DFT results

When SnAlCuSc (Pmmm, No. 47) is calculated with hybrid DFT (HSE06), the calculated bandgap is 0.00 eV.
When Ge8Se5S3 (Cm, No. 8) is calculated with hybrid DFT (HSE06), the calculated bandgap is 0.74 eV.
When a β-AlAgO2(100) slab (13.4 Å film) is calculated with hybrid DFT (HSE06), the calculated bandgap is 1.91 eV. When bulk AlAgO2 (Pna21) is measured, the band gap is 2.83 eV.
We ran HISS+SOC on a Nb2HfSi2(100) slab (P4/mbm, No. 127) (13.6 Å film) and found that its calculated bandgap is 0.00 eV.